formula	symmetry	case	experimental value	theory	remark	result
GeBiSbTe4	-	2D slab	-	DFT (r2SCAN)	doubtful	ionization potential 5.3 eV
V6AgO15	Cm	-	-	PBE+U	-	volume 13 Å³ per atom
indium vanadium oxide (InVO3)	R3c, no. 161	-3.6% uniaxial strain along [0001]	-	DFT (PBEsol)	-	lattice constant a 5.344 Å; lattice constant c 13.15 Å; density 6.548 g/cm³; mean distance to the nearest neighbour 1.999 Å; shortest distance from O to its first shell of neighbours 1.970 Å; longest distance from O to its first shell of neighbours 2.354 Å
AlGaB4N6	Pm	-3% biaxial strain in the (001) plane	-	HSE06@PBE	-	calculated smallest direct gap 3.789 eV
ordered Zn0.5Cd0.5Fe2O4	F-43m, no. 216	-	-	MACE-MPA-0 (machine-learned potential)	not the ground state; without LO-TO splitting	top optical phonon 614 cm⁻¹
ordered PdGe0.5Si0.5	Pmc21, no. 26	-	-	RPBE	-	density of states within about 0.2 eV of the Fermi level 0.276 states/eV per atom
ZrPtSe4	-	sheet	-	revPBE	-	electron affinity 4.9 eV
trigonal selenium	P3221, no. 154	-1.6% biaxial strain in the (0001) plane	-	PBE+D3(BJ)	-	strain normal to the (0001) plane 0.904 %
wurtzite BeS	P63mc	-	-	DFT (PBEsol)	-	mean electron mass 0.41 electron masses
Mg4GeSiO8	P3m1	-	-	PET-OMat-S (machine-learned potential)	-	elastic constant C44 68.29 GPa; Poisson's ratio (Hill average) 0.274; longitudinal speed of sound in a polycrystal 7.264 km/s; transverse speed of sound in a polycrystal 4.055 km/s; elastic Debye temperature 602.7 K
face-centered cubic tantalum	-	-	Ta (P-421m): volume = 18.41 Å³/atom (diffraction)	DFT (PBE)	-	volume 19 Å³ per atom
hafnium tungsten titanium oxide (HfWTi2O8)	Cmmm, no. 65	-2% uniaxial strain along [100]	-	HSEsol	-	largest spin moment on one atom 0.570 μB
Ba2TiSnO6	P4/mmm	at 4 GPa	-	HSE03	-	calculated smallest direct gap 4.208 eV
zincblende indium arsenide	-	-	volume = 27.79 Å³/atom (diffraction)	PET-OMat-S (machine-learned potential)	-	volume 30 Å³ per atom
ilmenite-type NiMnO3	R-3, no. 148	+0.8% biaxial strain in the (0001) plane	unstrained NiMnO3 (R-3): ordered moment = 2.2 μB (for Mn, neutron diffraction)	DFT (PBEsol)	-	largest spin moment on one atom 2.469 μB
BaSnHf2O6	P4/mmm	-	-	DFT (PBEsol)	-	energy of formation -3.0 eV per atom
tungsten molybdenum tin sulfide (W2MoSnS8)	P-6m2, no. 187	-	-	optB88-vdW	doubtful: it includes the strain energy of another functional's geometry	energy of formation -0.7 eV per atom
ordered Ga2.5Al0.5N2P	P3m1, no. 156	-	-	PET-MAD-S 1.6 (machine-learned potential)	-	bulk modulus 139 GPa
Ga2AlN3	P3m1	-	-	PET-OMat-S (machine-learned potential)	-	volume 11 Å³ per atom
Sb2AlP3	P-6m2	-	-	DFT (PBE)	-	energy of formation 0.1 eV per atom
SnCSi2O8	P3m1	at 3 GPa	-	HSE06@PBE	-	calculated band gap 4.9 eV
copper(II) chloride	Fm-3m, no. 225	-	CuCl2 (C2/m): density = 3.386 g/cm³	PBE+D3(BJ)	-	density 3.947 g/cm³; mean distance to the nearest neighbour 2.638 Å; lattice constant a 6.093 Å; shortest distance from Cu to another atom 2.638 Å
ordered Sn0.5Ge0.25Si0.25O2	Pmmm, no. 47	-	-	DFT (PBEsol)	-	mean electron mass 0.22 electron masses
ordered Sn0.5Ge0.5	P63/mmc, no. 194	-	-	SevenNet-l3i5 (machine-learned potential)	-	energy of formation 0.2 eV per atom